Simulation summary

Compound & Symmetry & Method & Result & measured \\
\hline
SO$_{2}$F$_{2}$ & P4$_{1}$2$_{1}$2 & r²SCAN+rVV10 & conduction-band density-of-states effective mass 0.71 m₀; conduction-band effective DOS at room temperature 1.5e+19 cm^-3; energy of the next conduction band above the lowest one 0.75 eV; m$_{h}$* 49 m₀; hole DOS effective mass 38 m₀; effective density of states in the valence band at room temperature 5.8e+21 cm^-3 & - \\
Zn$_{2}$Cu$_{4}$Sr$_{3}$ & C2/m & DFT (r2SCAN) & reflectivity at 450 nm 57 %; reflectivity at 550 nm 69 %; reflectivity at 633 nm 70 %; reflectivity at 650 nm 69 % & - \\
Mn$_{2}$Cs$_{3}$I$_{8}$ & R$\bar{3}$m & r²SCAN+U+rVV10 & heat of formation -1.2 eV atom⁻¹ & - \\
AlRhCoZr & F$\bar{4}$3m & DFT (r2SCAN) & elastic modulus c$_{11}$ 264 GPa; elastic modulus c$_{12}$ 127 GPa; elastic modulus c$_{44}$ 92.9 GPa & - \\
NiFeCaGe$_{2}$ & I$\bar{4}$m2 & DFT (r2SCAN) & distance between the nearest iron and germanium atoms 2.39 Å; distance between the nearest nickel and germanium atoms 2.39 Å; distance between the nearest calcium and germanium atoms 3.14 Å & - \\
Ag$_{3}$Pt$_{2}$Sc$_{3}$ & P$\bar{6}$2m & DFT (r2SCAN) & bulk modulus B$_{0}$ 105 GPa & - \\
PtAgLi$_{2}$Cl$_{8}$ & P$\bar{1}$ & DFT (r2SCAN) & principal EFG component V$_{zz}$ at the Li site 0.068 ×10²¹ V/m²; EFG asymmetry parameter η at the Li site 0.35; magnitude of e²qQ/h at the Li site 0.065 MHz; Li NQR frequency ν$_{NQR}$ (highest line) 0.033 MHz; principal EFG component V$_{zz}$ at the Ag site -3.31 ×10²¹ V/m²; EFG asymmetry parameter η at the Ag site 0.11 & - \\
C8H14NO7V & P-1 & r²SCAN+rVV10 & n(C 2p) per atom summed over filled states 2.6; centre of gravity of the occupied C 2p states with respect to the top of the valence band -5.10 eV; n(O 2p) per atom summed over filled states 4.7; centre of gravity of the occupied O 2p states with respect to the top of the valence band -3.13 eV & - \\
Au$_{4}$LaGe & Cmcm & DFT (r2SCAN) & n(Ge 4s) per atom summed over filled states 1.6; occupied Ge 4s band center relative to the Fermi level -8.76 eV; n(Ge 4p) per atom summed over filled states 3.1; occupied Ge 4p band center relative to the Fermi level -3.64 eV & - \\
SnRuMnCr & F$\bar{4}$3m & DFT (r2SCAN) & mean Cr Bader volume 12.5 Å^3; mean Mn Bader volume 12.1 Å^3; mean Ru Bader volume 19.1 Å^3; mean Sn Bader volume 18.0 Å^3 & - \\
Sc3Zn2 & P4/mmm & DFT (r2SCAN) & magnetization M 0.2 Bohr magnetons per atom & - \\
AlPtSr & Pnma & DFT (r2SCAN) & distance between the nearest platinum and aluminum atoms 2.56 Å; distance between the nearest strontium and platinum atoms 3.13 Å & - \\
Sc3Hf2Cu3 & Immm & DFT (r2SCAN) & free-carrier plasma frequency 3.39 eV; rms electron group velocity at E$_{F}$ 2.88 ×10⁵ m/s; resistivity–mean free path product (ρλ) 13.8 ×10⁻¹⁶ Ω m²; minimum plasma energy ħω_p 2.74 eV; Drude plasma energy (maximum over directions) 3.99 eV; ρλ along the most favorable axis 11.5 ×10⁻¹⁶ Ω m² & - \\
C$_{6}$H$_{10}$ & P$\bar{1}$ & r²SCAN+rVV10 & average volume per atom 7 Å³/atom & volume = 7.89 Å³/atom (2 K, diffraction) \\
UIClF & R3m & r²SCAN+rVV10 & electron effective mass 2.00 m₀ & - \\
RbSb & P2$_{1}$2$_{1}$2$_{1}$ & r²SCAN+rVV10 & average QTAIM charge of Rb 0.74 e; average QTAIM charge of Sb -0.74 e & - \\
beta-UNiO$_{4}$ & - & r²SCAN+U & mean Ni Bader volume 9.3 Å^3; mean U Bader volume 14.0 Å^3; mean O Bader volume 12.4 Å^3 & - \\
TiTaMoO6 & P-31c & r²SCAN+U & electron eff. mass (ab plane) 1.7 m₀; electron effective mass m$_{e}$* along the c direction 2.1 m₀ & - \\
YScZn4 & Immm & DFT (r2SCAN) & principal EFG component V$_{zz}$ at the Y site -3.83 ×10²¹ V/m²; EFG asymmetry parameter η at the Y site 0.19; principal EFG component V$_{zz}$ at the Sc site -1.70 ×10²¹ V/m²; EFG asymmetry parameter η at the Sc site 0.51; magnitude of e²qQ/h at the Sc site 9.02 MHz; Sc NQR frequency ν$_{NQR}$ (highest line) 1.88 MHz & - \\
NpNi$_{3}$Rb$_{2}$S$_{6}$ & Fmmm & DFT (r2SCAN) & heat of formation -1.1 eV atom⁻¹ & - \\
Y4SbSe3 & Cmmm & r²SCAN+rVV10 & distance between the nearest yttrium and selenium atoms 2.85 Å; distance between the nearest yttrium and antimony atoms 3.00 Å & - \\
CeIBr$_{3}$ & C2/m & r²SCAN+rVV10 & calculated smallest direct band-gap energy E$_{g}$,dir 0.86 eV; calculated energy gap including spin-orbit interaction 0.63 eV & - \\
ThY$_{3}$Rb$_{3}$Te$_{8}$ & R$\bar{3}$m & r²SCAN+rVV10 & hull distance 8 meV/atom; E$_{coh}$ per atom 4.40 eV atom⁻¹; calculated density 5.01 g/cc; ΔE$_{f}$ with SOC -1.598 eV atom⁻¹ & - \\
Ir$_{2}$CaP & I4$_{1}$/amd & DFT (r2SCAN) & imaginary part of the dielectric constant due to interband transitions at 0.5 eV 25; imaginary part of the dielectric constant due to interband transitions at 0.75 eV 24; imaginary part of the dielectric constant due to interband transitions at 1 eV 31; imaginary part of the dielectric constant due to interband transitions at 1.25 eV 40; imaginary part of the dielectric constant due to interband transitions at 1.5 eV 28; imaginary part of the dielectric constant due to interband transitions at 2 eV 25 & - \\